Calculated properties

formula	space group	system	method	remark	result	measured
γ-Ge3N4	Fd-3m	+1.5% uniaxial strain along [111]	PBEsol+D3(BJ)	-	strain energy E_s 3.416 meV per atom; σ (uniaxial, tension positive) 7.728 GPa	-
V-In compound V₄In₃	No. 191	-	MACE-MPA-0 (machine-learned potential)	not the ground state	heat of formation 0.50 eV/atom	-
La-Au compound La₂Au	No. 164	-	DFT-r2SCAN	-	theoretical density 7.948 g/cm³; average nearest-neighbour interatomic distance 3.093 Å; unit cell dimension a 3.975 Å; c 7.248 Å; ⟨d_NN⟩ (Au site, 6-fold coordination) 3.093 Å	-
MgRh3B	P63/mmc	-	PET-OMAD-S (machine-learned potential)	-	heat of formation -0.41 eV/atom	-
silver copper indium selenide AgCuIn₂Se₄	No. 121	-	B1WC	-	calculated VBM–CBM gap 0.59 eV	AgCuIn2Se4 (alloy, I-42d): band gap = 1.09 eV (film, 300 K, optical transmission)
LiMgLaPd2	I-4m2	+0.8% uniaxial strain along [100]	vdW-DF-cx	-	V/N 20.2 Å3/atom	-
Mg2C3	Pnnm	-3.6% biaxial strain in the (001) plane	vdW-DF	-	calculated smallest direct gap 2.937 eV	-
ZrSe₂Br₂	No. 12	(001)-plane biaxial strain: -2.4%	HSE06+D3	-	unit cell dimension a 6.624 Å; unit-cell parameter b 12.13 Å; c 7.379 Å; theoretical density 4.945 g/cm³; average nearest-neighbour interatomic distance 2.538 Å; minimum distance from Zr to its nearest neighbors 2.691 Å	-
Y2HfZrSb2	Immm	-	WC	-	DOS near E_F (about ±0.4 eV) 0.905 states/eV per atom; excess enthalpy over a mechanical mixture of I4/mmm YZrSb and I4/mmm YHfSb 1.465 meV per atom	-
chalcopyrite MgSiN₂	-	-	GAM	-	calculated smallest direct gap 4.035 eV	MgSiN2 (Pna21): smallest direct gap = 6.35 eV (film, optical transmittance)
SiGe4C	I-4m2	at 3 GPa	DFT (LDA)	-	DOS near E_F (about ±0.2 eV) 0.034 states/eV per atom	-
Ba₅SrS₂Se₄	No. 12	-	DFT-PBEsol	doubtful	electron effective mass 0.41 m_0	-
scandium silver sulfide Sc₅AgS₈	No. 216	-	DFT-PBEsol	-	B_0 78 GPa	-
L12 HfPt₃	No. 221	(001) plane strained biaxially by -2.25%, remaining dimensions unchanged	DFT-PBEsol	without LO-TO splitting	highest optical phonon frequency at Γ 192 1/cm	-
In₄GaAsBi₄	No. 44	fixed In₄GaAsSb₄ cell	TASK	-	DOS near E_F (about ±0.2 eV) 0.024 states/eV per atom	-
copper antimonide Cu₂Sb	No. 225	-	r2SCAN+D3(BJ)-ATM	-	heat of formation 0.16 eV/atom	Cu2Sb (γ, P4/nmm): formation enthalpy = -12.6 kJ/mol